Calculated properties

With PBEsol, we obtain for a (11-20) slab of KO3Br (R3m) (8.9 Å film) a calculated band gap E_g of 4.15 eV. With revTPSS, we obtain for CdSnS2 (R3m) a calculated min. direct gap of 0.906 eV. With HSE06@PBE, we obtain for stishovite (SiO2) (P42/mnm) a calculated band gap E_g of 7.16 eV. Experiment gives it an optical gap of 8.75 eV (single crystal, 290 K, optical absorption threshold). With PBEsol, we obtain for a (311) film of Rh (about 11 Å thick, with Pt for the outermost Rh) a work function φ of 5.42 eV. Calculations on a (110) slab of Cs2Pt3S2Se2 (Fmm2) (11.2 Å film) with PBEsol yield a mean distance to the closest neighbouring atom of 2.594 angstrom, a film thickness (nucleus to nucleus) of 9.637 angstrom and a shortest interatomic distance d_min of 2.230 angstrom. With PBE, we obtain for HfZrGeSiO8 (Pm) a hole effective mass (harmonic mean over directions) of 1.876 mₑ. With revPBE, we obtain for a (11-20) slab of AlBAsSb (R3m) (7.8 Å film) an electron affinity (EA) of 4.22 eV. With PBEsol, we obtain for the (100) surface of LaBiOSe2 (P4/nmm) (8.2 Å film) a calculated band gap E_g of 0.73 eV. With PBE0@PBE, we obtain for Li2TaNbO6 (R3) a calculated band gap E_g of 6.13 eV. Calculations on AgCuSn (I4/mmm) with PBEsol yield a lowest zone-center optical phonon frequency (negative if imaginary) of 66.28 cm^-1. Calculations on a neutral missing Ta atom (site 2 of 2) in LiAgTa2O6 (R3) (40-atom cell) with PBE yield a calculated widest gap in the density of states around E_F of 1.870 eV and a calculated energy separation between the highest filled and lowest empty states of 0.000 eV. With PBEsol, we obtain for a neutral Mo vacancy in MoAl5 (P-1) (36-atom cell, Mo-rich) (remark: doubtful: it includes the strain energy of another functional's geometry) a formation energy E_f of 3.05 eV.